1. tetragonal Cu₅Be₂B₅Te₁₂ [I4̄, no. 82]: r²SCAN+rVV10 average volume per atom 21.6 Å³ per atom
2. cubic Zr₄CN₃ [Pm3̄m, no. 221]: r2SCAN average volume per atom 12.3 Å³ per atom
3. monoclinic GdAg₈Cd₂AuGe₄Te₈Se₈ [C2, no. 5]: r²SCAN+rVV10 average volume per atom 28.2 Å³ per atom
4. cubic molybdenum nickel boride (Mo₃Ni₂₀B₆) [Fm3̄m, no. 225]: PBEsol average volume per atom 9.8 Å³ per atom
5. orthorhombic Sr₃AsN [Pnma, no. 62]: r2SCAN average volume per atom 26.4 Å³ per atom
6. tetragonal TaBO₄ (tantalum borate) [I4₁/amd, no. 141]: r²SCANh average volume per atom 8.8 Å³ per atom; vs lab value: volume = 8.82 Å³/atom (diffraction)
7. trigonal ZrTe₂ (zirconium ditelluride) [P3̄c1, no. 165]: r²SCAN+rVV10 average volume per atom 32.8 Å³ per atom
8. orthorhombic yttrium iron silicide (YFe₁₁Si) [Pmma, no. 51]: r2SCAN average volume per atom 13.3 Å³ per atom
9. monoclinic Li₃Al₃SiTe₄Se₄ [P2, no. 3]: r²SCAN+rVV10 average volume per atom 26.8 Å³ per atom
10. tetragonal SrBi₂O₂F₄ [I4/mmm, no. 139]: r²SCAN+rVV10 average volume per atom 15.3 Å³ per atom
11. orthorhombic MgAlTaWN₄ [Pmn2₁, no. 31]: r2SCAN average volume per atom 9.5 Å³ per atom
12. PtIn3 [Cmcm]: r2SCAN average volume per atom 21.6 Å³ per atom
13. monoclinic Cs₂RbBi₂Ta₃O₁₂ [Cm, no. 8]: r²SCAN+rVV10 average volume per atom 16.0 Å³ per atom
14. orthorhombic zinc indium titanium nitride (ZnIn₂TiN₄) [Pmn2₁, no. 31]: HSE06 average volume per atom 13.7 Å³ per atom
15. orthorhombic iron aluminum boride (Fe₉Al₂B₉) [Cmcm, no. 63]: r2SCAN average volume per atom 8.6 Å³ per atom
16. trigonal Mn₃Si₂O(PO₄)₆ [P3̄1c, no. 163]: r²SCAN+U average volume per atom 13.0 Å³ per atom